Calculated properties

Calculations on CoPtSi4 (P4/mmm) with HSE06 (remark: doubtful: it includes the strain energy of another functional's geometry) yield a CoSi2–PtSi2 mixing energy (Fm-3m endmembers as reference) of -19.63 meV per atom. With BEEF-vdW, we obtain for TiNb2Si6 (C222) a density of electronic states g(E) within roughly 0.2 eV on either side of the Fermi level of 0.264 states/eV per atom. Calculations on TiMoRu (P4/nmm) with SevenNet-l3i5 (machine-learned potential) yield a stiffness matrix element C44 of 57.67 GPa, a Poisson's ratio from the Hill-averaged bulk and shear moduli of 0.402, a speed of sound (longitudinal, polycrystalline) of 5.570 km/s, a polycrystalline transverse sound velocity of 2.255 km/s and a Debye temperature from elastic constants of 307.1 K. Calculations on FeAuNi (I4mm) with r2SCAN (remark: without LO-TO splitting) yield a highest-frequency Γ mode without LO–TO splitting of 243 cm-1. Calculations on Ba2ZrPdO6 (Fm-3m) with PET-OMat-S+D3(BJ) (machine-learned potential) yield a V/N of 14 Å^3/atom. Calculations on Sn2GePb2 (R-3m) with HSE06 yield a V/N of 35 Å^3/atom. With HSE06, we obtain for BeHg2Zn2Se5 (I-4m2) (under uniaxial strain of -1.2% in the [100] direction) a V/N of 24 Å^3/atom. With GW (G₀W₀@r²SCAN), we obtain for AlGeO3 (P-31m) a calculated E_g of 6.2 eV. With PBEsol, we obtain for MgZn2O3 (I-4m2) ((110)-plane biaxial strain: -2.25%, cell clamped out of plane) a strain energy of 11.71 meV per atom and an average in-plane stress (σ_xx + σ_yy)/2 (tensile > 0) of -7.040 GPa. Calculations on ScIn2AlN4 (R-3m) (+3.6% biaxial strain in the (0001) plane) with DD-PBE0 yield a calculated minimum vertical band gap of 2.309 eV. Calculations on ZrNiSn (P63mc) with LAK yield a V/N of 19 Å^3/atom. In experiments on ZrNiSn (F-43m), the volume is 19.04 Å³/atom (diffraction). With OFR2, we obtain for MoNi2 (Fd-3m) (lattice fixed to that of NbNi2) a density of electronic states g(E) within roughly 0.2 eV on either side of the Fermi level of 1.348 states/eV per atom, a degree of spin polarisation around E_F of -0.95 % and a maximum spin magnetic moment on a single atom of 0.136 Bohr magnetons. Calculations on magnesium telluride (R3m) (at 0.5 GPa) with mBJ yield a calculated minimum vertical band gap of 3.574 eV. As measured, MgTe (F-43m) at ambient pressure has a band gap of 3.6 eV. With rev-vdW-DF2, we obtain for ScAlN2 (Pmmn) (remark: doubtful: it includes the strain energy of another functional's geometry) a ΔH_f of -1.7 eV atom⁻¹. With PBE0, we obtain for Na2Ag2Br3I (P4/mmm) a B_0 of 27 GPa. With HISS, we obtain for GdCuMnGe2 (I-4m2) (biaxially strained by -3.6% in the (100) plane) (remark: without LO-TO splitting) a highest-frequency Γ mode without LO–TO splitting of 290 cm-1. With r2SCAN, we obtain for MgScHf (P3m1) a density of electronic states g(E) within roughly 0.2 eV on either side of the Fermi level of 0.874 states/eV per atom, a mean magnitude of the group velocity on the Fermi surface of 1.940 10⁵ m/s, a Drude plasma energy ħω_p averaged over directions of 1.966 eV, a Drude plasma frequency for light polarized in the basal plane of 2.256 eV, an unscreened plasma frequency along c of 1.194 eV and an orientationally averaged ρλ figure of merit of 27.83 10⁻¹⁶ Ω m². Calculations on CuAl3P2S2 (P-4m2) with LDA yield a calculated minimum vertical band gap of 1.265 eV. With PBEsol, we obtain for NaSr2AcTe4 (P2/m) a B_0 of 34 GPa. With PET-OMat-S (machine-learned potential), we obtain for W5TiN6 (P3m1) a ΔH_f of -0.3 eV atom⁻¹. With PBEsol, we obtain for NiAs-type PtPb a V/N of 22 Å^3/atom. In the lab, it shows a volume of 21.49 Å³/atom (diffraction). Calculations on CoNi2Mn (R-3m) with r²SCAN+rVV10 yield a density of electronic states g(E) within roughly 0.2 eV on either side of the Fermi level of 0.941 states/eV per atom, a mean magnitude of the group velocity on the Fermi surface of 3.128 10⁵ m/s, a degree of spin polarisation around E_F of -68.22 % and a maximum spin magnetic moment on a single atom of 3.542 Bohr magnetons. Calculations on WMoPt2 (P4/mmm) with PET-OMAD-S (machine-learned potential) yield a ΔH_f of -0.3 eV atom⁻¹. Calculations on B20-type manganese monogermanide with PBEsol+DMFT yield a calculated E_g of 0.0 eV. As measured, it has a band gap of 0 eV (a metal, no gap). Calculations on LiCo2Si (Fm-3m) with r2SCAN yield a softest optical mode frequency at q = 0 (negative if unstable) of 273.3 cm-1. Calculations on BaSrCd2F8 (Cm) with r²SCAN+D3(BJ) (remark: doubtful: it includes the strain energy of another functional's geometry) yield a ΔH_f of -3.3 eV atom⁻¹. Calculations on SrLi2Al3 (P6/mmm) with PBEsol+SOC yield a density of electronic states g(E) within roughly 0.2 eV on either side of the Fermi level of 0.418 states/eV per atom. With HSE06+BSE, we obtain for Al4GaN5 (Immm) (biaxially strained by -3.6% in the (001) plane) a RI at 589 nm (incl. excitons) of 2.301. Calculations on Bi2Sb2SeTe5 (C2/m) with evGW0@r²SCAN yield a calculated E_g of 0.4 eV. With PBEsol, we obtain for stannite Cu2ZnSiTe4 (I-42m) a softest optical mode frequency at q = 0 (negative if unstable) of 51.86 cm-1, a mean κ_lat (T = 300 K) of 9.569 W m⁻¹ K⁻¹, an in-plane (⊥ c) lattice thermal conductivity at room temperature of 9.902 W m⁻¹ K⁻¹, a c-axis phonon thermal conductivity κ_ph at room temperature of 8.904 W m⁻¹ K⁻¹ and a direction-averaged lattice contribution to the thermal conductivity at room temperature with every element isotopically pure of 9.851 W m⁻¹ K⁻¹. Calculations on In3GaP3As (Amm2) with r²SCAN+rVV10 yield a ΔH_f of -0.4 eV atom⁻¹. Calculations on Sn2Pb5Si (P3m1) with MS2 (remark: doubtful: it includes the strain energy of another functional's geometry) yield a ΔH_f of 0.3 eV atom⁻¹.